| Compound | Space group | Theory | Remark | Result | observed |
|---|---|---|---|---|---|
| B1 lanthanum monosulphide | - | RPBE | - | bulk modulus K 74 GPa | bulk modulus = 83 GPa (fcc) |
| silver orthomolybdate | Fd-3m | PBEsol | without LO-TO splitting | highest Γ-point phonon frequency 838 cm^-1 | highest zone-centre phonon = 872 cm⁻¹ (powder, 295 K, micro-Raman) |
| orthorhombic germanium disulphide | - | r2SCAN | - | ΔH_f -0.40 eV/atom | GeS2 (phase not stated): formation enthalpy = -125.4 kJ/mol (298 K) |
| K4GeP4S12 | C2/c | HSEsol | - | computed minimum direct band gap 3.32 eV | - |
| chiolite (Al3Na5F14) | - | r²SCAN+D3 | - | computed band gap E_g 7.90 eV | - |
| cubic barium metastannate | Pm-3m | r²SCAN0 | - | cell volume per atom 13.8 Å^3/atom | volume = 13.87 Å³/atom (diffraction) |
| palmierite-type tristrontium phosphate | - | LAK | - | lattice constant a 5.414 Å; lattice constant c 19.932 Å | a = 5.378, c = 19.754 Å (diffraction) |
| C15 cerium dialuminide | - | PBE+D3 | - | lattice constant a 7.847 Å | a = 8.059 Å (Cu2Mg type) |
| alpha-dilithium oxide | - | rVV10 | - | cell volume per atom 8.2 Å^3/atom | volume = 8.19 Å³/atom (diffraction) |
| KF | Fm-3m | HSE06+D3 | - | maximum phonon frequency at Γ with the non-analytical term correction 335 cm^-1; zone-centre longitudinal optic mode frequency 335 cm^-1 | zone-centre LO phonon = 326 cm⁻¹ (cubic) |
| kyawthuite (bismuth antimonate) | C2/c | r²SCANh | the highest of several in any direction | zone-centre longitudinal optic mode frequency 775 cm^-1 | - |
| Y3Fe5O12 | Ia-3d | HSE06 | - | single-crystal elastic constant C33 270 GPa; single-crystal elastic constant C44 78.6 GPa; single-crystal elastic constant C66 78.6 GPa | C44 = 76.4 GPa (garnet, single crystal, 298 K, adiabatic) |
| FeCaSi2O6 | C2/c | vdW-DF2 | - | spin magnetic moment μ_S on the iron atom 3.41 μB | - |
| zinc-blende beryllium monosulfide | F-43m | PET-MAD (a learned potential that was trained on r²SCAN), at its own relaxed structure and not DFT's | - | ΔH_f -1.22 eV/atom | formation enthalpy = -233 kJ/mol (298 K, thermochemical tables) |
| Sn2Rh | I4/mcm | MACE-MPA-0 (a learned potential that was trained on PBE), at its own relaxed structure and not DFT's | - | ΔH_f -0.42 eV/atom | - |
| OsAl2 | I4/mmm | revPBE+D3 | - | cell volume per atom 13.5 Å^3/atom | - |
| orthorhombic osmium diboride | - | revPBE | - | single-crystal elastic constant C33 737 GPa; single-crystal elastic constant C44 187 GPa; single-crystal elastic constant C66 188 GPa | - |
| LiCuVO4 | Imma | PBE+U | - | lattice constant a 5.665 Å; unit-cell parameter b 5.761 Å; lattice constant c 9.228 Å | a = 5.652, b = 5.81, c = 8.75 Å (diffraction, on the paper's own axes) |
| chalcopyrite zinc tin diarsenide | I-42d | rev-vdW-DF2 | - | ΔH_f -0.18 eV/atom | formation enthalpy = -58.6 kJ/mol |
| tetragonal yttrium(III) phosphate | - | revPBE+D3 | - | maximum phonon frequency at Γ with the non-analytical term correction 1152 cm^-1 | - |
| Ca3WO6 | P21/c | PET-OMATPES (a learned potential that was trained on r²SCAN), at its own relaxed structure and not DFT's | - | cell volume per atom 12.9 Å^3/atom | volume = 12.91 Å³/atom (diffraction) |
| caesium silver indium chloride double perovskite | Fm-3m | revPBE | - | ΔH_f -1.35 eV/atom | - |
| Pb3Zr5 | P63/mcm | vdW-DF-cx | - | ΔH_f -0.32 eV/atom | formation enthalpy = -404 kJ/mol, or -0.524 eV per atom (give or take 0.032, by direct synthesis calorimetry) |
| tetragonal thallium monoselenide | - | SCAN | - | lattice constant a 8.106 Å; lattice constant c 7.049 Å | a = 8.04, c = 7.01 Å (TlSe type) |